CoBa₂B₂O₆ in C2/m, #12 | r²SCAN | maximum local spin moment 2.710 μ_B
Sc5Pb3 in P63/mcm | GGA-PBE | formation enthalpy -0.47 eV per atom [observed: formation enthalpy = -490 kJ/mol (give or take 0.03, by direct synthesis calorimetry)]
Al₁₀Fe₂Y in Cmcm, #63 | GGA-PBE | maximum local spin moment 0.000 μ_B
Bi₆Cd₈NaCs in Pmmm, #47 | PET-OMat-S (machine-learned potential) (remark: without LO-TO splitting) | top zone-centre optical mode 114 cm⁻¹
ordered GaP₀.₅As₀.₅ in Cm, #8, +1.5% biaxial strain in the (001) plane | HSE06@PBE | calculated minimum direct energy gap 1.353 eV [observed: GaP0.5As0.5 (alloy, F-43m): smallest direct gap = 2.04 eV (polycrystal, 1e+17 carriers per cm³, 300 K, electroreflectance)]
MgCd2HgTe4 in Cm, +1.2% uniaxial strain along [001] | GGA-PBEsol | a 15.13 Å | unit-cell edge length b 4.563 Å | lattice constant c 8.000 Å | mass per unit volume 5.861 g/cc | mean NN distance 2.798 Å | shortest center-to-vertex distance in the Te coordination polyhedron 2.786 Å
InB₄N₃As₂ in Cm, #8 | r2SCAN+D3(BJ) | mass per unit volume 4.188 g/cc | mean NN distance 1.614 Å | a 8.218 Å | unit-cell edge length b 6.890 Å | lattice constant c 5.120 Å | lattice angle β of the conventional cell 106.8 deg
ReAl₂ in P3̄m1, #164 | GGA-PBEsol | formation enthalpy -0.12 eV per atom
Pd in Fm-3m | SevenNet-0 (machine-learned potential) | bulk elastic modulus 164 GPa [observed: bulk modulus = 181 GPa (fcc, 298 K)]
Li12Mn4SO11 in Amm2, +1% biaxial strain in the (010) plane | PET-OMat-S (machine-learned potential) (remark: not the ground state) | cell volume per atom 11.3 A^3/atom
TaNbCN in P4/mmm, +3% uniaxial strain along [001] | r²SCAN | calculated band gap Eg 0.00 eV
Ti2CGe MAX phase in P63/mmc, -0.75% uniaxial strain along [0001] | GGA-PBEsol | cell volume per atom 13.0 A^3/atom
Sb in Im-3m | rSCAN | cell volume per atom 26.9 A^3/atom [observed: Sb (R-3m): volume = 30.20 Å³/atom (diffraction)]
TaVO₄ in Cmmm, #65, -1% biaxial strain in the (100) plane | GGA-PBE | magnetization M 0.33 μ_B/atom
AlInSc₃N₅ in I4mm, #107 | GGA-PBEsol | a 3.150 Å | lattice constant c 22.23 Å | mass per unit volume 5.219 g/cc | mean NN distance 2.130 Å
CdS in P6̄m2, #187 | PBE+D3(BJ) | DOS near EF (about ±0.4 eV) 0.179 states/eV per atom | ΔE relative to the ZB phase 260.2 meV atom⁻¹
ordered In₀.₅Al₀.₅Sb in P3m1, #156, +2% uniaxial strain along [11-20] | GW (G0W0 from PBE) | calculated minimum direct energy gap 0.796 eV
NbPI in P6̄m2, #187, +0.5% biaxial strain in the (0001) plane | r2SCAN+rVV10 | DOS near EF (about ±0.2 eV) 0.910 states/eV per atom
K2Na3Br5 in I4/mmm | PET-MAD-S 1.6 (machine-learned potential) | second-order elastic constant C44 7.45 GPa | Poisson's ratio (Voigt–Reuss–Hill average) 0.256 | longitudinal wave velocity of the polycrystalline aggregate 3.346 km/s | vt (polycrystal) 1.916 km/s | Debye temperature ΘD from the average sound velocity 202.9 K
TiHfGe₂Si₂ in C2, #5, -0.8% uniaxial strain along [001] | r²SCAN | cell volume per atom 15.8 A^3/atom
WMo3Te8 in P-6m2, +1.2% biaxial strain in the (0001) plane | rev-vdW-DF2 | cell volume per atom 25.8 A^3/atom
GeSi₅C₆ in P3m1, #156 | DFT-LDA | electron effective mass 0.45 m_0
CoZrSi₂ in Pmn2₁, #31 | GGA-PBEsol | cell volume per atom 13.9 A^3/atom
LiBiF6 in R-3 | GGA-PBEsol | cell volume per atom 13.6 A^3/atom [observed: volume = 13.55 Å³/atom (diffraction)]
rock-salt PbSe in Fm3̄m, #225, +3% uniaxial strain along [110] | r2SCAN+rVV10 | strain energy per atom 4.538 meV atom⁻¹ | σ (uniaxial, tension positive) 1.700 GPa
Cu3PS4 in Pmn21 | PET-OMat-S (machine-learned potential) | cell volume per atom 17.5 A^3/atom [observed: volume = 17.52 Å³/atom (diffraction)]
Ti₅Zr in P6̄m2, #187, +1% uniaxial strain along [11-20] | EAM (force field) | strain energy per atom 0.458 meV atom⁻¹ | σ (uniaxial, tension positive) 0.761 GPa
ordered Si₀.₁Ge₀.₉ in Imm2, #44 | GGA-PBE | formation enthalpy 0.01 eV per atom
GaInPSb in R3m, #160 | GGA-PBEsol | cell volume per atom 26.9 A^3/atom
HfSiO₄ in P2, #3 | r²SCAN | calculated minimum direct energy gap 5.230 eV
Ta4OsFe2Ir in R-3m, -2.4% uniaxial strain along [0001] | GGA-PBE | cell volume per atom 15.5 A^3/atom
Zr5CuPb3 in P63/mcm, at 1 GPa | GGA-PBE (remark: without LO-TO splitting) | top zone-centre optical mode 227 cm⁻¹